Crystal & Symmetry & Case & Functional & Remark & Result & experiment \\
\hline
CdMg₃Te₄ & No. 115 & As incorporated on the Te sublattice (next to 2 Cd and 2 Mg), 1 in every 16 substituted & HSE06 & - & theoretical widest gap near the Fermi level 2.393 eV; theoretical gap between filled and empty levels 0.000 eV & CdMg3Te4 (alloy, F-43m): band gap = 2.8 eV (film) \\
Cd₄MgS₃Se₂ & No. 8 & - & HSE06 & - & theoretical widest gap near the Fermi level 1.754 eV; theoretical gap between filled and empty levels 1.754 eV & - \\
ZnIn₂Se₄ (zinc indium selenide) & No. 141 & Ag incorporated on the Zn sublattice, 1 in every 4 substituted & HSE06 & - & theoretical widest gap near the Fermi level 0.959 eV; theoretical gap between filled and empty levels 0.000 eV & undoped ZnIn2Se4 (I-4): band gap = 1.82 eV \\
HgTe (mercury telluride) & No. 154 & - & r2SCAN & - & theoretical widest gap near the Fermi level 1.024 eV; theoretical gap between filled and empty levels 1.024 eV & HgTe (phase not stated): band gap = 0.0 eV (zero-gap material) \\
SrCu2O2 & I41/amd & Te substituting for Cu, 1 in 12 & GAM & doubtful & theoretical widest gap near the Fermi level 1.215 eV & undoped SrCu2O2 (tetragonal, I41/amd): optical gap = 3.3 eV (direct, approximate) \\
Al₄As₃Sb & No. 38 & P incorporated on the Sb sublattice, 1 in every 4 substituted & DD-r2SCANH & - & theoretical widest gap near the Fermi level 1.844 eV; theoretical gap between filled and empty levels 1.844 eV & - \\
Al₅Ga₂InN₈ & No. 25 & neutral N vacancy (site 2 of 6), 32 atoms/cell & HSE06 & doubtful & theoretical widest gap near the Fermi level 2.309 eV; net spin moment of the cell 0.000 μB; largest spin moment on one atom 0.024 μB & - \\
yttrium orthoaluminate perovskite & - & Sn incorporated on the Al sublattice, 1 in every 8 substituted & r2SCAN & - & theoretical widest gap near the Fermi level 4.296 eV; theoretical gap between filled and empty levels 0.471 eV & - \\
theta-alumina & - & Er incorporated on the Al sublattice (4-fold site), 1 in every 24 substituted & LC-ωPBE & doubtful & theoretical widest gap near the Fermi level 11.20 eV & undoped Al2O3 (θ, C2/m): band gap = 7.4 eV \\
enargite AsCu₃S₄ & - & - & HSE06 & - & theoretical widest gap near the Fermi level 1.033 eV; theoretical gap between filled and empty levels 0.976 eV & band gap = 1.24 eV \\
ZnTa₂O₆ (zinc tantalate) & No. 136 & Ge incorporated on the O sublattice (site 1 of 2), 1 in every 24 substituted & HISS & - & theoretical widest gap near the Fermi level 2.276 eV; theoretical gap between filled and empty levels 1.716 eV & undoped ZnTa2O6 (Pbcn): band gap = 4.36 eV \\
CdMg₃O₈Zn₄ & No. 156 & neutral Zn-on-Mg antisite defect (site 2 of 3), 48 atoms/cell & HSE06 & - & theoretical widest gap near the Fermi level 2.146 eV; theoretical gap between filled and empty levels 2.146 eV & - \\
AsGa₇InP₇ & No. 8 & neutral As-on-P antisite defect (site 3 of 4), 32 atoms/cell & DD-RSH-CAM & - & theoretical widest gap near the Fermi level 2.076 eV; theoretical gap between filled and empty levels 2.076 eV & - \\
LiLuSTe & P3m1 & Cl substituting for Te, 1 in 9 & DD-RSH-CAM & - & theoretical widest gap near the Fermi level 2.310 eV; largest spin moment on one atom 0.080 μB & - \\
AgFNiO₄S & No. 2 & neutral Ni-on-S antisite defect, 32 atoms/cell & MS-PBEl & - & theoretical widest gap near the Fermi level 0.685 eV; theoretical gap between filled and empty levels 0.243 eV & - \\
C₃N₆Y₂ & No. 12 & As incorporated on the N sublattice (site 2 of 3), doped with 8.33% arsenic & OFR2 & - & theoretical widest gap near the Fermi level 2.107 eV; theoretical gap between filled and empty levels 2.107 eV & - \\
Ba4SbTe2Cl & I4/mmm & F substituting for Cl, 1 in 5 & PBEsol & - & theoretical widest gap near the Fermi level 0.570 eV; theoretical gap between filled and empty levels 0.570 eV & - \\
2H-CuO₂Y & No. 194 & Ta incorporated on the Y sublattice, doped with 25% tantalum & AM05 & - & theoretical widest gap near the Fermi level 0.593 eV; theoretical gap between filled and empty levels 0.000 eV & undoped CuO2Y (phase not stated): optical gap = 3.5 eV \\
AgInS₂ (silver indium sulfide) & No. 160 & neutral In vacancy, 28 atoms/cell & LDA & - & theoretical widest gap near the Fermi level 0.740 eV; theoretical gap between filled and empty levels 0.000 eV & undoped AgInS2 (chalcopyrite, I-42d): band gap = 1.9 eV (298 K, low-temperature form) \\
HfS₃ (hafnium trisulfide) & No. 11 & - & LC-ωPBE & - & theoretical widest gap near the Fermi level 6.649 eV; theoretical gap between filled and empty levels 6.649 eV & optical gap = 2.8 eV (ZrSe3 type, optical absorption) \\
B₂Li₂S₅ & No. 63 & - & r2SCAN & - & theoretical widest gap near the Fermi level 2.782 eV; theoretical gap between filled and empty levels 2.782 eV & - \\
defect antifluorite CoLi₆O₄ & - & Mn incorporated on the Li sublattice (site 2 of 2), doped with 4.17% manganese & HISS & - & theoretical widest gap near the Fermi level 1.903 eV; theoretical gap between filled and empty levels 1.809 eV; net spin moment of the cell 16 μB; largest spin moment on one atom 3.633 μB & - \\
HfS₆Se₂Sn₃ & No. 156 & neutral Sn self-interstitial, 36 atoms/cell & vdW-DF2 & - & theoretical widest gap near the Fermi level 0.287 eV; theoretical gap between filled and empty levels 0.000 eV & - \\
Mg3Zn5O8 & Fmm2 & - & HSE12 & - & theoretical widest gap near the Fermi level 3.671 eV; theoretical gap between filled and empty levels 3.671 eV & - \\